First-principles data

According to PBEsol, Pr2CN2O2 (P-3m1) (+1.5% uniaxial strain along [11-20], other dimensions held) has a density of electronic states g(E) within roughly 0.2 eV on either side of the Fermi level of 2.569 states/eV per atom, a spin polarization near the Fermi level of 100 %, a maximum atom-resolved spin moment of 1.874 μ_B, a strain-induced change in total energy of 22.18 meV atom⁻¹ and a uniaxial normal stress (compression negative) of 3.056 GPa. According to PBEsol, rhombohedral Mn2FeTe3 (No. 167) (external pressure of 2 GPa) has a net magnetization of 1.04 Bohr magnetons per atom. At the SevenNet-0 (machine-learned potential) level, rhombohedral ScTaC2 (No. 166) shows a B0 of 242 GPa. At the PET-OMat-S (machine-learned potential) level, LaLuH6 (R-3m) shows a G_VRH of 32.17 GPa, an aggregate Young's modulus Y (VRH) of 85.57 GPa, a C11 of 169.8 GPa, a C12 of 49.03 GPa, a C13 of 28.34 GPa and a C33 of 204.7 GPa. According to PBE, monoclinic ordered Nb0.5Ta0.5Al3 (No. 12) has a ⟨d⟩ from the Nb site to its 12 NNs of 2.833 Å. According to HSEsol, Ba2BiTaO6 (Fm-3m) has a computed minimum direct band gap of 3.554 eV. Experimentally, Ba2BiTaO6 (R-3) has a band gap of 3.2 eV (film, 40 nm, optical absorption). At the r²SCAN level, monoclinic ordered Si0.5Ge0.125Sn0.375 (No. 8) shows a V/N of 25.6 A^3/atom. At the PBEsol level, pyrite-type TiO2 shows a B0 of 261 GPa. Measurements on TiO2 (tetragonal) find a bulk modulus of 206 GPa (polycrystal, 293 K, isotropic average from single-crystal data). According to PBEsol, triclinic Li4TeO5 (No. 2) (biaxially strained by -4.5% in the (010) plane) has a directionally averaged hole effective mass (harmonic mean) of 1.780 m_0, a strain-induced change in total energy of 24.66 meV atom⁻¹ and a mean in-plane stress (negative in compression) of -9.616 GPa. At the PBEsol level, WMo3 (Pmma) (+3.6% uniaxial strain along [001], other dimensions held) shows a density of electronic states g(E) within roughly 0.2 eV on either side of the Fermi level of 0.599 states/eV per atom, a strain-induced change in total energy of 26.02 meV atom⁻¹ and a uniaxial normal stress (compression negative) of 15.18 GPa. According to LDA, hexagonal BaVS3 (No. 194) has a density of electronic states g(E) within roughly 0.2 eV on either side of the Fermi level of 0.735 states/eV per atom, a spin polarization near the Fermi level of 74.57 % and a maximum atom-resolved spin moment of 0.413 μ_B. According to PBEsol, FeNiGe2 (Pmc21) (-2.25% biaxial strain in the (001) plane, other dimensions held) has a net magnetization of 0.25 Bohr magnetons per atom.